{"formula": "TiSnS2TeSe", "sg": "P3m1", "case": "SL with (m, n) = (1, 1)", "xc": "DFT (LDA)", "density of states within about 0.4 eV of the Fermi energy [states/eV per atom]": 0.219}
{"formula": "PdPtGeSi", "sg": "Pm", "case": "SL with (m, n) = (1, 1)", "xc": "DFT (PBEsol)", "density of states within about 0.4 eV of the Fermi energy [states/eV per atom]": 0.259}
{"formula": "TaWSe2S2", "sg": "P3m1", "case": "SL with (m, n) = (4, 4)", "xc": "PBE+D3(BJ)", "density of states within about 0.4 eV of the Fermi energy [states/eV per atom]": 0.366}
{"formula": "Co2AuZn", "sg": "C2/m", "xc": "DFT (LDA)", "density of states within about 0.4 eV of the Fermi energy [states/eV per atom]": 1.125, "spin polarisation in the vicinity of the Fermi level [%]": -58.10, "maximum local spin moment [Bohr magnetons]": 1.356}
{"formula": "In2NSb", "sg": "P-4m2", "xc": "r2SCAN+D4", "density of states within about 0.4 eV of the Fermi energy [states/eV per atom]": 0.412}
{"formula": "HfTiTa2Nb2C6", "sg": "P3m1", "case": "2 + 2 superlattice", "xc": "DFT (PBEsol)", "density of states within about 0.4 eV of the Fermi energy [states/eV per atom]": 0.301}
{"formula": "InGaSbBi", "sg": "R3m", "case": "SL with (m, n) = (1, 1)", "xc": "DFT (PBE)", "density of states within about 0.4 eV of the Fermi energy [states/eV per atom]": 0.123}
{"formula": "ε-Ni3N", "xc": "SCAN", "density of states within about 0.4 eV of the Fermi energy [states/eV per atom]": 0.574}
{"formula": "PdPtNi2Ge4", "sg": "Pm", "case": "SL with (m, n) = (2, 2)", "xc": "DFT (r2SCAN)", "density of states within about 0.4 eV of the Fermi energy [states/eV per atom]": 0.289}
{"formula": "Y2In", "sg": "P63/mmc", "xc": "DFT (PBE)", "remark": "doubtful", "density of states within about 0.4 eV of the Fermi energy [states/eV per atom]": 1.089}
{"formula": "ordered SnS0.5Se0.5", "sg": "P3m1", "xc": "vdW-DF-cx", "remark": "doubtful", "density of states within about 0.4 eV of the Fermi energy [states/eV per atom]": 0.125}
{"formula": "Fe2SbSe", "sg": "P-6m2", "xc": "DFT (r2SCAN)", "density of states within about 0.4 eV of the Fermi energy [states/eV per atom]": 0.873, "spin polarisation in the vicinity of the Fermi level [%]": -53.76, "maximum local spin moment [Bohr magnetons]": 2.311}
{"formula": "Si3Ge3Sn2", "sg": "Pm", "case": "1 + 1 superlattice", "xc": "rVV10", "density of states within about 0.4 eV of the Fermi energy [states/eV per atom]": 0.114}
{"formula": "AgPt", "sg": "P4/mmm", "case": "1 + 1 superlattice", "xc": "PW91", "remark": "doubtful", "density of states within about 0.4 eV of the Fermi energy [states/eV per atom]": 0.696}
{"formula": "HfZrTi2Nb2N6", "sg": "P3m1", "case": "SL with (m, n) = (2, 2)", "xc": "DFT (PBE)", "density of states within about 0.4 eV of the Fermi energy [states/eV per atom]": 0.393}
{"formula": "Ni", "xc": "DFT (PBE)", "density of states within about 0.4 eV of the Fermi energy [states/eV per atom]": 1.578, "spin polarisation in the vicinity of the Fermi level [%]": -65.33, "maximum local spin moment [Bohr magnetons]": 0.606, "polarization-averaged intraband plasma energy [eV]": 6.957, "ρ × λ (directional average) [10⁻¹⁶ Ω m²]": 4.150, "lab value": "ordered moment = 0.6 μB (fcc, for Ni, 0 K, neutron diffraction), plasma energy = 4.88 eV (Drude fit by eye to infrared optical constants); Ni (Fm-3m): product of resistivity and mean free path = 18.3 10⁻¹⁶ Ω m² (film, 295 K, by Fuchs' model, Fuchs-Sondheimer fit of resistivity against thickness)"}
{"formula": "In4N2SbAs", "sg": "Pmm2", "case": "1 + 1 superlattice", "xc": "r2SCAN+D4", "density of states within about 0.4 eV of the Fermi energy [states/eV per atom]": 0.236}
{"formula": "CuZnO2", "sg": "P3m1", "xc": "MS2", "remark": "doubtful", "density of states within about 0.4 eV of the Fermi energy [states/eV per atom]": 0.650}
{"formula": "Ni2GeAl", "sg": "P4/mmm", "xc": "DFT (PBE)", "density of states within about 0.4 eV of the Fermi energy [states/eV per atom]": 0.381}
{"formula": "HfSnH4", "sg": "R-3m", "xc": "r2SCAN+SOC", "density of states within about 0.4 eV of the Fermi energy [states/eV per atom]": 0.225}
{"formula": "LiCdB2", "sg": "P-6m2", "case": "SL with (m, n) = (3, 3)", "xc": "DFT (PBEsol)", "density of states within about 0.4 eV of the Fermi energy [states/eV per atom]": 0.177}
{"formula": "TiTaC", "sg": "Cmmm", "xc": "LAK", "density of states within about 0.4 eV of the Fermi energy [states/eV per atom]": 0.399}
{"formula": "NbMo3", "sg": "P4/mmm", "xc": "DFT (PBE)", "density of states within about 0.4 eV of the Fermi energy [states/eV per atom]": 0.564}
{"formula": "FeNiB2", "sg": "P21/m", "case": "SL with (m, n) = (2, 2)", "xc": "DFT (PBE)", "remark": "doubtful: the average over energy may be far from the value at the Fermi level itself, and can even change the other way", "density of states within about 0.4 eV of the Fermi energy [states/eV per atom]": 0.481}